We ran VASP (mBJ) on Ga3InAs4 at −1.5% strain and found that its log10 of the direct eeh Auger coefficient is -28.87 cm⁶/s, its log10 of the direct hole Auger coefficient Cp is -29.12 cm⁶/s and its min(ΔEΓX, ΔEΓL) is 0.349 eV.
We ran PBE on tetragonal molybdenum digermanide and found that its ρ_calc is 8.68 g cm⁻³, its energy relative to competing phases is -73 meV/atom, its cohesive energy per atom is 4.73 eV atom⁻¹ and its electronic density of states at the Fermi level N(EF) is 0.24 per eV per atom. Measurements on MoGe2 (I4/mmm) find a density of 8.91 g/cm³ (β, MoSi2 type, X-ray).
We ran our DFT code (LDA) on Si(111) terminated with 2/3 CH3 and 1/3 Cl under −3% strain (remark: counted from the hydrogen-terminated face) and found that its Δ(surface stress) is 0.131 N/m.
We ran r²SCAN on HfTe3O8 [Ia-3, cubic] and found that its ΔHf is -1.8 eV atom⁻¹.
We ran PBEsol on La5Ni2Ir3 [Immm] and found that its ΔHf is -0.5 eV atom⁻¹.
When rubidium germanium bromide (RbGeBr3) [R3m, rhombohedral] is calculated with r2SCAN+rVV10, the average volume per atom is 34 Å^3/atom. In experiments on RbGeBr3 (Pna21), the volume is 34.80 Å³/atom (diffraction).
When a (111)-oriented CsCl-type IrZr surface is calculated with PBE, the work function is 3.3 eV.
When GaTlF6 [R-3, rhombohedral] is calculated with HSE06, the calculated electronic band gap is 5.0 eV.
When Al6Ca2O11 [P42/mnm, tetragonal] is calculated with r²SCAN, the ρ_calc is 3.92 g cm⁻³, the energy relative to competing phases is 27 meV/atom and the cohesive energy per atom is 6.29 eV atom⁻¹.
When Tl(BF4)F2 [P21/c] is calculated with r2SCAN+rVV10, the ΔHf is -2.5 eV atom⁻¹.
We ran r²SCAN on a (10-10)-oriented CuAgO2 surface [P63/mmc, hexagonal] and found that its work function is 5.7 eV.
We ran r²SCAN on WYO4Cl [C2/m, monoclinic] and found that its total magnetic moment per atom is 0.0 μB/atom.